Computed values

r2SCAN+rVV10 predicts that InMoO2 (P21/m) has a crystal density of 7.23 g/cm^3, a formation energy ΔE_cp relative to the most competing phases of 95 meV atom⁻¹, a cohesive energy of 5.11 eV per atom and an electronic density of states at the Fermi level N(E_F) of 0.31 per eV per atom. DFT (r2SCAN) predicts that the (1 2 0) surface plane of orthorhombic MgGa2SiN4 (Pmn21) has an E_surf of 1.94 J/m². hybrid DFT (HSE06) gives LaIn3(BO3)4 (R-3) a calculated energy gap of 4.91 eV. a Pourbaix diagram (r2SCAN+rVV10, with tabulated energies of ions and oxides) predicts that rock-salt YSb (Fm-3m) (pH: 7) has a Pourbaix decomposition energy at pH 7 and 0 V of 1.70 eV per atom, a fraction of non-O, non-H atoms dissolved or released as gas at pH 7 and 0 V of 50 % and a volume of oxygen-bearing solid decomposition products relative to the original volume at 0 V and pH 7 of 0.0. DFT (r2SCAN) predicts that tetragonal YGa2 intermetallic (I41/amd) has an average volume per atom of 20.9 A^3/atom. When YGa2 (P6/mmm) is measured, the volume is 21.05 Å³/atom (diffraction). G0W0 with the Bethe-Salpeter equation (from r2SCAN) predicts that smithsonite (ZnCO3) (R-3c) (remark: estimated for the indirect exciton, with the direct one at 6.13 eV) has a calculated E_g^opt (G0W0+BSE) of 5.17 eV. r2SCANh predicts that monoclinic lanthanum gold tantalum oxide La12AuTa3O28 (P2/m) has a calculated energy gap of 2.43 eV. DFT-PBEsol predicts that trigonal CsYHf2Zr2N6 (P-3m1) has a magnetic moment of 0.00 μB per atom. DFT (r2SCAN) gives the (1 1 -2) surface plane of monoclinic Ba2BiTaO6 an E_surf of 0.56 J/m². DFT (r2SCAN) gives trigonal titanium tungsten nitride Ti30W7N39 (P-31m) an average volume per atom of 9.7 A^3/atom. DFT (r2SCAN) predicts that cubic strontium lanthanum aluminum oxide SrLa7Al8O24 (Pm-3m) has a crystal density of 6.34 g/cm^3, a formation energy ΔE_cp relative to the most competing phases of 10 meV atom⁻¹, a cohesive energy of 6.68 eV per atom and an electronic density of states at the Fermi level N(E_F) of 0.31 per eV per atom. DFT-PBEsol gives LaCoAl2 (Cmcm) a magnetic moment of 0.00 μB per atom. r2SCAN+rVV10 predicts that trigonal niobium gallium germanide NbGaGe (P3212) has a magnetic moment of 0.00 μB per atom. DFT (r2SCAN) predicts that the (011) surface of KCuTiSe2S (Cmcm) has an E_surf of 0.32 J/m². r2SCAN+rVV10 predicts that monoclinic Ba2BS6 (P21/c) has a crystal density of 3.51 g/cm^3, a formation energy ΔE_cp relative to the most competing phases of 6 meV atom⁻¹ and a cohesive energy of 4.57 eV per atom. r2SCAN+rVV10 gives trigonal CsBa2LaPt2Zn2C12 (P-3m1) a modulus of rigidity of 44 GPa and an elastic modulus (E) of 116 GPa. DFT (r2SCAN) predicts that Tm3Bi13O24 (R3) has an incompressibility of 56 GPa. DFT (r2SCAN) gives the (0001) surface plane of trigonal WNi6Sn intermetallic (P-3m1) (slab: large) a meta-GGA (r2SCAN) adsorption energy for *H of -0.55 eV, a meta-GGA (r2SCAN) adsorption energy for *Cl of -1.06 eV and a r2SCAN-calculated ΔΔE_ads(H − Cl) of 0.51 eV. r2SCAN+U gives rhombohedral lithium zinc molybdenum oxide Li2ZnMo2O8 (R3) a crystal density of 3.37 g/cm^3 and a formation energy ΔE_cp relative to the most competing phases of 42 meV atom⁻¹. DFT (r2SCAN) gives tetragonal magnesium zinc beryllium selenide Mg2ZnBeSe4 (I-4) a formation enthalpy of -1.15 eV per atom. DFT (r2SCAN) predicts that orthorhombic germanium diarsenide (Pnnm) has a crystal density of 5.76 g/cm^3, a formation energy ΔE_cp relative to the most competing phases of 210 meV atom⁻¹, a cohesive energy of 3.06 eV per atom and an electronic density of states at the Fermi level N(E_F) of 0.32 per eV per atom. DFT (r2SCAN) gives cubic Sc7O6N2 (Fm-3m) a modulus of rigidity of 129 GPa and an elastic modulus (E) of 312 GPa. r2SCAN+rVV10 predicts that the (112) surface of Ca4Sn3Te7 (I4/mmm) (remark: perhaps lowered by a distortion) has an E_surf of 0.42 J/m². G₀W₀@r2SCAN (with r2SCAN's spin-orbit coupling added) predicts that rhombohedral thallium hexafluoroarsenate (R-3) has a calculated direct QP gap (G₀W₀+SOC) of 8.92 eV and a calculated energy of the minimum direct gap above E_g in G₀W₀ with SO coupling of 0.11 eV.